Within PET-OMAD-S (machine-learned potential), SrPd2P2 (I4/mmm) is found to have a G_VRH of 53.46 GPa, an isotropic Young's modulus in the Voigt–Reuss–Hill (VRH) scheme of 138.5 GPa, an elastic modulus C11 of 174.2 GPa, an elastic modulus C12 of 67.88 GPa, an elastic modulus C13 of 86.56 GPa and an elastic modulus C33 of 191.0 GPa.

Within r2SCAN, cubic Laves phase ZrW2 is found to have an atomic volume of 18.5 Å^3/atom. As measured, ZrW2 (Fd-3m) has a volume of 18.36 Å³/atom (diffraction).

Within PBEsol, HfSnC2 (P-4m2) is found to have a calculated bandgap energy of 0.52 eV.

Within PBEsol, ε-dititanium nitride is found to have a cell parameter a of 4.903 Å, a length of lattice vector c of 3.002 Å, a calculated density of 5.050 g/cm³, a mean NN distance of 2.058 Å, a smallest first-neighbour distance of titanium of 2.058 Å and a largest Ti–ligand distance in the first coordination shell of 2.060 Å. In experiments on it, a = 4.945, c = 3.034 Å (rutile) and the density is 4.91 g/cm³ (X-ray density).

Within PBEsol, zinc-blende AlAs (F-43m) (-2.25% biaxial strain in the (001) plane, other dimensions held) is found to have a mean NN distance of 2.420 Å, a smallest first-neighbour distance of aluminum of 2.420 Å and a largest Al–ligand distance in the first coordination shell of 2.420 Å.

trimagnesium diantimonide (P-3m1) was studied in AM05, where its calculated minimum direct energy gap equals 1.060 eV.

table salt was studied in r2SCAN, where its cell parameter a equals 5.584 Å, its calculated density equals 2.229 g/cm³, its mean NN distance equals 2.792 Å and its Na–neighbour distance averaged over the 6 closest atoms equals 2.792 Å. In the lab, it shows a = 5.63 Å (X-ray diffraction) and a density of 2.2 g/cm³ (rock salt, 290 K).

Within LDA, CdPbO3 (R-3c) is found to have an atomic volume of 13.9 Å^3/atom.